Calculated properties

We ran rev-vdW-DF2 on Pb2OTe (P-4m2, tetragonal) and found that its enthalpy of formation is -0.15 eV atom⁻¹.

We ran HSE06@PBE on cesium tin cadmium iodide (Cs2SnCdI6) (P4/m, tetragonal) ((100) plane strained biaxially by +0.75%) and found that its computed minimum vertical band gap is 2.083 eV.

When sulvanite Cu3NbSe4 (P-43m) is calculated with DFT-PBEsol, the theoretical density is 5.678 g cm⁻³, the average nearest-neighbor distance is 2.432 Å, the lattice parameter along the a axis is 5.597 Å and the Se-site bond length averaged over the 4 nearest neighbours is 2.434 Å. Measurements on it find a = 5.655 Å (powder XRD).

When HFeS2 (Cmcm, orthorhombic) is calculated with DFT-PBEsol, the enthalpy of formation is -0.30 eV atom⁻¹.

When vanadium molybdenum nitride (VMoN2) (Pmm2, orthorhombic) is calculated with LDA (VWN), the D(E) averaged from about 0.2 eV below to about 0.2 eV above EF is 0.472 states/eV per atom and the ⟨vF⟩ is 3.918 10⁵ m/s.

When intermetallic NbW2Mo (Pmmm, orthorhombic) ((001) plane strained biaxially by -0.5%) is calculated with DFT-PBE, the atomic volume is 16.4 A^3/atom.

We ran DFT-PBE on intermetallic AgIn (P-6m2, hexagonal) (+1.5% uniaxial strain parallel to [11-20]) and found that its D(E) averaged from about 0.2 eV below to about 0.2 eV above EF is 0.317 states/eV per atom, its ⟨vF⟩ is 10.99 10⁵ m/s, its E_strained − E_unstrained is 0.614 meV per atom and its uniaxial tensile stress (negative in compression) is 0.603 GPa.

When RuCo2PdSi8 (P4/mmm) is calculated with DFT-PBE, the lattice parameter along the a axis is 3.803 Å, the cell length c is 11.78 Å, the theoretical density is 5.362 g cm⁻³, the average nearest-neighbor distance is 2.345 Å, the shortest Si–neighbor distance in the first coordination shell is 2.297 Å and the longest center-to-vertex distance in the Si coordination polyhedron is 2.689 Å.

When SnGeS2 (Cmc21, orthorhombic) is calculated with DFT (LDA), the enthalpy of formation is -0.39 eV atom⁻¹.

We ran vdW-DF2 on strontium titanium zirconium oxide (Sr2TiZrO6) (I4/m, tetragonal) (remark: doubtful) and found that its harmonic mean of the directional hole effective masses is 1.954 m_e.

We ran DFT-PBEsol on hexagonal diamond Si and found that its Debye temperature from elastic wave velocities is 618.6 K. In experiments on Si (phase not stated), the Debye temperature is 645 K (low temperature limit).

We ran DFT (LDA) on GeSiBi2Cl2 (Pmm2, orthorhombic) (remark: doubtful) and found that its D(E) averaged from about 0.2 eV below to about 0.2 eV above EF is 0.331 states/eV per atom.

We ran DFT-r2SCAN on Mg2Cd2Se3Te (P3m1) and found that its atomic volume is 29.3 A^3/atom.

When PbSiGe2 (P-4m2, tetragonal) is calculated with PET-OMat-S (machine-learned potential), the shear modulus (VRH average) is 24.46 GPa, the E_VRH is 62.79 GPa, the elastic stiffness coefficient c11 is 82.38 GPa, the elastic stiffness coefficient c12 is 29.05 GPa, the elastic stiffness coefficient c13 is 35.89 GPa and the elastic stiffness coefficient c33 is 69.18 GPa.

When strontium aluminum zirconium oxide (SrAl2ZrO6) (I-42m, tetragonal) is calculated with DFT-PBEsol, the average electron effective mass is 1.26 m_e.

When indium gallium phosphide (InGa5P6) (Cm, monoclinic) ((001) plane strained biaxially by +1.5%) is calculated with DFT-PBE, the E_strained − E_unstrained is 3.860 meV per atom and the ⟨σ∥⟩ (tension positive) is 1.863 GPa.